Calculated properties

According to DFT-PBEsol, tetragonal SrAgPd₂Ga (space group I4̄m2) (remark: without LO-TO splitting) has a highest zone-center phonon frequency of 188 cm⁻¹.

According to DFT-r2SCAN, scheelite-type CaMoO4 (space group I41/a) (+2% biaxial strain in the (001) plane) (remark: without LO-TO splitting) has a highest zone-center phonon frequency of 888 cm⁻¹. Experimentally, unstrained CaMoO4 (I41/a) has a highest zone-centre phonon of 879 cm⁻¹ (spontaneous Raman).

At the WC level, L12 Al3Y (space group Pm-3m) (remark: without LO-TO splitting) shows a highest zone-center phonon frequency of 299 cm⁻¹.

At the DFT-PBEsol level, hexagonal SrPd₂Al (space group P6₃/mmc) (remark: without LO-TO splitting) shows a highest zone-center phonon frequency of 302 cm⁻¹.